Computed values

At the revPBE level, Mn2IrPd (P4/mmm) (remark: not the ground state) shows a DOS within ~0.2 eV of EF of 0.704 states/eV per atom, a ⟨vF⟩ of 3.178 10⁵ m/s, a degree of spin polarisation around EF of 48.19 % and a largest atomic spin magnetic moment of 3.740 Bohr magnetons.
At the PBEsol level, HfZrH4 (R-3m) shows an atomic volume of 8.8 Å3/atom.
According to LDA, AgAuCu2In8 (P422) has a DOS within ~0.4 eV of EF of 0.353 states/eV per atom.
According to PBE, Ge2ZrHfO6 (Amm2) has a hole effective mass (harmonic mean over directions) of 0.853 mₑ.
According to PBEsol, Al2Ga2P3As (Pm) (-1.6% [100] uniaxial strain) has a hole effective mass (harmonic mean over directions) of 0.308 mₑ, a total energy per atom referenced to zero strain of 2.748 meV per atom and a uniaxial stress (+ tensile, − compressive) of -2.566 GPa.
According to MACE-MPA-0 (machine-learned potential), AgO2 (Fd-3m) has a ΔHf of 0.23 eV per atom.
According to LDA, GaAlAsP (Cm) (-1.5% [100] uniaxial strain) (remark: doubtful: the result may owe much to the strain of another method's geometry) has a calculated smallest direct gap of 1.402 eV.
Experiment gives SiO2 (coesite, C2/c) a = 7.143, c = 12.36 Å (296 K, monoclinic setting with gamma = 120 deg, X-ray diffraction, on the paper's own axes). Experiment gives unstrained SiO2 (moganite, C2/c) a density of 2.52 g/cm³. At the PBEsol level, coesite (SiO2) (C2/c) ((001)-plane biaxial strain: -4.5%) shows an a-axis length of 6.853 Å, a b of 11.88 Å, a length of lattice vector c of 7.212 Å, a crystallographic density Dx of 3.069 g cm⁻³, a mean nearest-neighbour distance of 1.605 Å and a minimum distance from O to its nearest neighbors of 1.577 Å.
At the PBEsol level, BaRu3O6 (R3m) (remark: doubtful: the cell's symmetry or starting geometry may have kept it from a lower structure) shows a crystallographic density Dx of 5.221 g cm⁻³, a mean nearest-neighbour distance of 1.941 Å, an a-axis length of 11.63 Å, a length of lattice vector c of 4.367 Å and an average distance from the Ru site to its 6 nearest neighbors of 2.419 Å.
According to r2SCAN+rVV10, AlB2-type NbB2 (P6/mmm) has a B0 of 299 GPa.
At the PBEsol level, NbO2 (I41/a) shows an atomic volume of 11.5 Å3/atom.
Measurements on Ta5Si3 (I4/mcm) find a volume of 15.76 Å³/atom (diffraction). At the PBEsol level, hexagonal Ta5Si3 (P63/mcm) shows an atomic volume of 15.8 Å3/atom.